Simulation summary

Sc2TaNbO8 (P2), neutral copper interstitial, cell size N_atoms = 24 by r²SCANh → theoretical max. energy gap near EF 1.866 eV, theoretical HOMO-LUMO energy gap ΔEHL 0.000 eV, net spin magnetization integrated over the cell 1 μ_B, largest on-site spin moment 0.204 μ_B
Al4P2AsSb (R3m) by r²SCAN+D3(BJ)-ATM → theoretical max. energy gap near EF 0.580 eV, theoretical HOMO-LUMO energy gap ΔEHL 0.580 eV
rutile germanium(IV) oxide, neutral vacant oxygen site, cell size N_atoms = 24 by HSE06@PBE → theoretical max. energy gap near EF 2.171 eV, theoretical HOMO-LUMO energy gap ΔEHL 2.171 eV [experiment: undoped GeO2 (rutile, P42/mnm): band gap 4.68 eV (10 K, optical absorption)]
YScInN3 (I4mm) by vdW-DF-cx → theoretical max. energy gap near EF 0.596 eV, theoretical HOMO-LUMO energy gap ΔEHL 0.596 eV
sodium hydride (I4/mmm), neutral hydrogen self-interstitial, 32-atom supercell at +1% (001) epitaxial strain by DFT-PBEsol → theoretical max. energy gap near EF 2.492 eV, theoretical HOMO-LUMO energy gap ΔEHL 0.564 eV
MgZn2O3 (R3) by HSE06@PBE → theoretical max. energy gap near EF 3.323 eV, theoretical HOMO-LUMO energy gap ΔEHL 3.323 eV [experiment: MgZn2O3 (alloy, P63mc): band gap 3.99 eV (film, optical transmission)]
V2MoO8, tin substituting for vanadium (site 2 of 2) in a sheet, 1 in every 6 substituted by DFT-r2SCAN (remark: doubtful) → theoretical max. energy gap near EF 1.696 eV
In5AlAs6 (P3m1) by r²SCAN0 → theoretical max. energy gap near EF 1.837 eV, theoretical HOMO-LUMO energy gap ΔEHL 1.837 eV
Ag2BiO3 (Pc) by r²SCAN+D3(BJ) (remark: doubtful) → theoretical max. energy gap near EF 1.021 eV [experiment: Ag2BiO3 (Pnn2): optical gap 1.25 eV (roughly, at an unstated temperature, by spectroscopic ellipsometry, on a polycrystal)]
AlVC2 (P6_3mc) by HSEsol → theoretical max. energy gap near EF 1.192 eV, theoretical HOMO-LUMO energy gap ΔEHL 1.192 eV
In2SeS (P-6m2), tellurium substituting for selenium, 1 in every 8 substituted by HSE06@PBE → theoretical max. energy gap near EF 1.175 eV, theoretical HOMO-LUMO energy gap ΔEHL 1.175 eV
defect chalcopyrite cadmium gallium sulfide by HSE06@PBE → theoretical max. energy gap near EF 3.271 eV, theoretical HOMO-LUMO energy gap ΔEHL 3.271 eV [experiment: band gap 3.44 eV (defect chalcopyrite, 298 K)]
Li2CdGeSe4 (I-42m), zinc substituting for cadmium, 1 in every 5 substituted by DFT-HSE06 → theoretical max. energy gap near EF 2.463 eV, theoretical HOMO-LUMO energy gap ΔEHL 2.463 eV [experiment: undoped Li2CdGeSe4 (Pna21): band gap 2.5 eV (powder, diffuse reflectance)]
MgZn3O4 (P3m1) by DFT-r2SCAN → theoretical max. energy gap near EF 1.681 eV, theoretical HOMO-LUMO energy gap ΔEHL 1.681 eV [experiment: MgZn3O4 (alloy, P63mc): band gap 3.83 eV (film, optical absorption)]
rhombohedral dibismuth triselenide, chlorine substituting for selenium (3-fold site), -1% equibiaxial strain parallel to (0001), Cl doping level 4.76% by PBE+D3 → theoretical max. energy gap near EF 0.327 eV, theoretical HOMO-LUMO energy gap ΔEHL 0.000 eV [experiment: undoped Bi2Se3 (rhombohedral tetradymite, R-3m): band gap 0.22 eV (10 K, luminescence)]
GeSi4 (Cm) by HSE06@PBE → theoretical max. energy gap near EF 1.103 eV, theoretical HOMO-LUMO energy gap ΔEHL 1.103 eV [experiment: Si0.8Ge0.2 (alloy, amorphous): optical gap 1.62 eV (film, hydrogenated (a-Si1-xGex:H), glow discharge)]
SnGeO4 (Cmmm), neutral germanium-on-tin antisite defect, cell size N_atoms = 24 by DFT-HSE06 → theoretical max. energy gap near EF 2.500 eV, theoretical HOMO-LUMO energy gap ΔEHL 2.500 eV
W2Mo2Se3Te5 (P3m1) by rev-vdW-DF2 → theoretical max. energy gap near EF 0.546 eV, theoretical HOMO-LUMO energy gap ΔEHL 0.546 eV
Ge2Si3 (Imm2) by DFT-PBE → theoretical max. energy gap near EF 0.418 eV, theoretical HOMO-LUMO energy gap ΔEHL 0.418 eV
NiZrF6 (Fm-3m) by PW91 → theoretical max. energy gap near EF 2.179 eV, theoretical HOMO-LUMO energy gap ΔEHL 1.703 eV
Mg2CdHgTe4 (Pm) by WC → theoretical max. energy gap near EF 0.692 eV, theoretical HOMO-LUMO energy gap ΔEHL 0.692 eV
Sb4Se3Te3, P substituting for Te (site 3 of 3) in a sheet, 1 in 6 by DFT-PBEsol → theoretical max. energy gap near EF 0.496 eV, theoretical HOMO-LUMO energy gap ΔEHL 0.000 eV
Li4GeSiS6 (Cm) by DFT-PBEsol → theoretical max. energy gap near EF 2.231 eV, theoretical HOMO-LUMO energy gap ΔEHL 2.231 eV
BaPbZr2O6 (Amm2), neutral vacant oxygen site (3-fold site), cell size N_atoms = 30 by HSE06@PBE → theoretical max. energy gap near EF 2.216 eV, theoretical HOMO-LUMO energy gap ΔEHL 1.342 eV